Computed values

| crystal | symmetry | method | V/N [Å3/atom] | experiment |
|---|---|---|---|---|
| YTe₃ | Cmcm | r2SCAN+D4 | 30.2 | - |
| Ti₇Mg₁₇O₃₂ | C2 | r2SCAN | 10.8 | - |
| AuPdTi₆ | Pm3̄ | PBEsol | 15.8 | - |
| Co₄Ca₇Na₅N₁₂ | C2 | r2SCAN | 14.9 | - |
| Cd₃MgS₄ | P4̄3m | r2SCAN+rVV10 | 24.3 | - |
| PtLaO | Cmcm | r2SCAN | 19.9 | - |
| AlZnBO₄ | Pnma | HSE06 | 8.8 | - |
| Sc4RuRhPb2 | P4/mmm | r2SCAN | 20.5 | - |
| SbO₃H | P1̄ | r2SCAN+D4 | 11.3 | - |
| Al₃ScC₃ | P6₃/mmc | r2SCAN | 11.6 | volume = 11.68 Å³/atom (diffraction) |
| HfTi3C4 | R-3m | PBEsol | 10.5 | - |
| Tl2ZnB2O5 | P1 | r2SCAN | 16.1 | - |
| Be2Al3PN6 | P31m | r2SCAN | 9.2 | - |
| TaGaO₄ | P2₁2₁2 | r2SCAN | 10.7 | - |
| Gd₃SbO₇ | Cmcm | r2SCAN | 13.7 | - |
| ZnMg₄O₅ | C2/m | r2SCAN | 9.3 | - |